crystal & space group & system & expt. & theory & remark & result \\
\hline
beta-cristobalite silica & No. 122 & - & SiO2 (amorphous, fused silica): band gap = 9.0 eV (298 K) & HSE12s & - & calculated band gap 8.05 eV \\
tetragonal strontium stannate & - & - & SrSnO3 (Pnma): band gap = 4.0 eV (approximate value) & r²SCAN & - & calculated band gap 2.55 eV \\
Cd6S5Se & C2/m & - & - & PET-OMAD-S (machine-learned potential) & - & formation energy -0.53 eV/atom \\
tetragonal Ag8 Mo1 & No. 139 & - & - & PBEsol+SOC & - & density of states within about 0.2 eV of the Fermi level 0.513 states/eV per atom; largest spin moment on one atom 2.543 μB; largest orbital moment on one atom, in size 0.044 μB \\
TiTa2W & P4/mmm & on the lattice of TiTa2Cr & - & GGA-PBEsol & without LO-TO splitting & highest zone-center phonon frequency 270 cm-1 \\
rhombohedral Al1 Ga3 O6 & No. 148 & - & - & GGA-PBEsol & - & highest zone-centre vibration of the computed cell 741.9 cm⁻¹ \\
rhombohedral Be1 S1 Te3 Zn3 & No. 160 & - & - & r²SCAN & - & mean electron effective mass 0.21 m_e \\
BaZn2AgGa & I4mm & - & - & r2SCAN+D3(BJ) & - & volume 22.1 Å³/atom \\
trigonal Pt2 Se6 Ti1 & No. 164 & at 2 GPa & - & optB86b-vdW & - & density of states within about 0.2 eV of the Fermi level 0.280 states/eV per atom \\
Ba2ScO3 & Immm & - & - & r2SCAN-L & - & density of states within about 0.2 eV of the Fermi level 0.127 states/eV per atom \\
CsRbK2CuAs2 & R3m & - & - & r²SCAN & - & formation energy -0.43 eV/atom \\
cubic F6 Fe1 Ta1 & No. 225 & -2% uniaxial strain along [001] & - & r²SCAN & - & volume 16.2 Å³/atom \\
hexagonal Ba1 Cu1 Ga1 & No. 187 & on the lattice of BaPdGa & - & vdW-DF3-opt1 & - & density of states within about 0.2 eV of the Fermi level 0.853 states/eV per atom; mean Fermi velocity 3.897 10⁵ m/s \\
trigonal Ag3 Rb1 Te2 & No. 164 & - & - & RS-DDH & - & calculated band gap 2.79 eV \\
orthorhombic Cd2 Hg1 S4 Zn1 & No. 38 & - & - & GGA-PBEsol & without LO-TO splitting & highest zone-center phonon frequency 307 cm-1 \\
tetragonal silver aluminum selenide & No. 115 & -0.75% biaxial strain in the (001) plane & unstrained AgAlSe2 (I-42d): volume = 23.83 Å³/atom (diffraction) & GGA-PBEsol & - & volume 23.9 Å³/atom \\
tetragonal Ba1 Ca1 Ni2 Si2 & No. 99 & - & - & rev-vdW-DF2 & - & density of states within about 0.2 eV of the Fermi level 0.754 states/eV per atom \\
orthorhombic Al1 Mo1 O4 & No. 65 & on the lattice of MoInO4 & - & GGA-PBEsol & - & net magnetic moment 0.17 μB/atom \\
monoclinic Cl6 Cs1 In2 Rb1 & No. 8 & - & - & r²SCAN & - & mean electron effective mass 1.36 m_e \\
hexagonal Ge1 Si1 & No. 186 & +0.5% biaxial strain in the (10-10) plane & - & revTPSS & - & energy relative to the unstrained cell 0.600 meV/atom; mean in-plane stress, positive in tension 0.908 GPa \\
Al4CN2O & I-42m & - & - & r²SCAN & - & calculated smallest direct gap 3.020 eV \\
L12 Ni3In & - & - & - & HSE & - & net magnetic moment 0.35 μB/atom \\
zinc-blende ZnSe & No. 216 & +0.75% uniaxial strain along [110] & - & CHGNet 0.3.0 (machine-learned potential) & - & energy relative to the unstrained cell 0.152 meV/atom; uniaxial stress, positive in tension 0.264 GPa \\
monoclinic Ba2 La1 O6 Zr1 & No. 12 & - & - & SCAN+rVV10 & - & volume 16.6 Å³/atom \\